formula; space group; case; method; volume [A^3/atom]; measured
AlB2-type NbB2; -; -0.5% uniaxial strain along [0001]; rev-vdW-DF2; 9.3; -
zinc-blende BeTe; -; -0.5% uniaxial strain along [111]; GFN1-xTB (tight binding); 21.3; -
B2 PdBe; Pm-3m; -; PET-OMAD-S (machine-learned potential); 11.0; volume = 11.13 Å³/atom (diffraction)
fluorite-type CoSi2; Fm-3m; at 4 GPa; GFN1-xTB (tight binding); 13.4; CoSi2 (Fm-3m) at ambient pressure: volume = 12.87 Å³/atom (diffraction)